First-principles data

Formula; Symmetry; Case; experimental value; Functional; Remark; Highest spin moment of any atom [μ_B]
Mg3Mn9O16; C2; -; -; r2SCAN meta-GGA; -; 4.420
pyrochroite MnH2O2; P-3m1; -; ordered moment = 4.9 μB (trigonal, for Mn, 4.2 K); HSE06 hybrid DFT; not the ground state; 4.296
GdCl3; P63/m; +2% uniaxial strain along [0001]; -; revPBE; -; 7.050
In2Fe4O9; Pbam; -; -; PBE+U; -; 4.280
MgCr2O4 (magnesium chromite); Fd-3m; at 5 GPa; MgCr2O4 (spinel, Fd-3m) at ambient pressure: ordered moment = 2.2 μB (for Cr); HSE06 hybrid DFT; -; 2.922
Cr4OS3Cl4; Pmm2; on the lattice of Cr4OS3Br4; -; DFT-LDA; -; 3.278
Ti2Cl3Br3; -; sheet; -; DFT (PBE); -; 0.789
MnBr2 (manganous bromide); C2/m; on the lattice of MnCl2; unstrained MnBr2 (CdI2 type, P-3m1): ordered moment = 5 μB (for Mn); DFT (PBE); -; 4.241
AuMnAs; P4/nmm; -; -; DFT (PBEsol); not the ground state; 3.523
Li8NiO5F; P6_3; -; -; r2SCAN meta-GGA; -; 1.900
GaFeO3; R32; -; GaFeO3 (Pc2_1n, Pna21): ordered moment = 4.5 μB (for Fe, Fe2 site); DFT (PBE); not the ground state; 4.033
CrNbO4; I-4m2; +1% biaxial strain in the (110) plane; -; DFT (PBEsol); doubtful: differences from other cells or methods may come from unequal k-meshes, smearings or other settings; 2.326
LiMnF3; R-3c; -; -; HSE06 hybrid DFT; not the ground state; 4.652
ZnMn3O7; R-3; -; -; PBE+U; -; 3.180
CeAu4Si2; Cmmm; +3% biaxial strain in the (100) plane; -; r2SCAN meta-GGA; -; 0.961
Mn4FeC2; P1; -; -; DFT (PBE); -; 1.970